At the HSE06 level, the (100) surface of Ti3MoC4 in I4/mmm (10.7 Å film) (remark: doubtful: it includes the strain energy of another functional's geometry) shows a specific surface energy of 1.6 J m⁻². At the HSE06 level, a Zn5SSe3Te(11-20) slab in R3m (film 6.0 angstroms in thickness) shows a calculated minimum vertical band gap of 2.858 eV. According to HSE06, the point defect Pd_Au in MgYAuCu in F-43m (substitution level 1/8) has a substitutional energy of -0.2 eV. According to LDA, FeCoB2 in Pmc21 (remark: doubtful: it includes the strain energy of another functional's geometry) has an E_mix (ref. FeB and CoB, both Pnma) of 17.43 meV atom⁻¹. According to PBEsol, a neutral H interstitial in ScOsGe in P-62m (27-atom cell) has a near-Fermi-level density of states (DOS, window half-width ≈ 0.4 eV) of 0.306 states/eV per atom. At the HSE06 level, the point defect Cu_Zr in ZrGeO4 in C2/c (substitution level 1/4) shows a calculated largest energy gap near the Fermi level of 3.489 eV, a calculated HOMO-LUMO gap of 0.000 eV, a total magnetic moment per cell of 3 Bohr magnetons and a largest local spin magnetic moment μ_spin of 1.000 Bohr magnetons. According to r2SCAN, ScYAsSb in R3m has a near-Fermi-level density of states (DOS, window half-width ≈ 0.4 eV) of 0.144 states/eV per atom. At the TPSS level, the point defect Sn_Sb in LiCa3SbO6 in R-3c (substitution level 1/4) shows a total magnetic moment per cell of 0.999 Bohr magnetons and a largest local spin magnetic moment μ_spin of 0.071 Bohr magnetons. According to DD-r2SCANH, In2Al3PAs4 in R3m has a calculated largest energy gap near the Fermi level of 1.613 eV and a calculated HOMO-LUMO gap of 1.613 eV. At the r2SCAN+D3(BJ)-ATM level, the neutral point defect V_Ti (site 2 of 2) in ZrTi3O8 in P-4m2 (periodic cell with 48 atoms) shows a total magnetic moment per cell of 3.997 Bohr magnetons and a largest local spin magnetic moment μ_spin of 0.816 Bohr magnetons. According to r2SCAN, Sr3AlO4H in I4/mcm has a cell length a of 6.735 Å and a lattice constant c of 11.17 Å. When Sr3AlO4H (I4/mcm) is measured, a = 6.756, c = 11.157 Å (powder diffraction). According to TM, the neutral point defect V_Bi in BiTeS2O in P4/nmm (periodic cell with 40 atoms) has a near-Fermi-level density of states (DOS, window half-width ≈ 0.4 eV) of 0.247 states/eV per atom. At the HSE06 level, the point defect Hf_Ti in SnB2TiO6 in R-3 (substitution level 1/4) shows a substitutional energy of -1.2 eV. According to r2SCAN, NdTlS2 in R-3m has an atomic volume of 28 Å3/atom. At the PBEsol level, MgSc2Co in P4/mmm shows a near-Fermi-level density of states (DOS, window half-width ≈ 0.4 eV) of 0.758 states/eV per atom, a spin polarisation of the electronic states near the Fermi level of 0.50 % and a largest local spin magnetic moment μ_spin of 0.654 Bohr magnetons. At the r2SCAN level, the (110) surface of ScPt2In in P4/mmm (12.1 Å film) shows a specific surface energy of 0.9 J m⁻².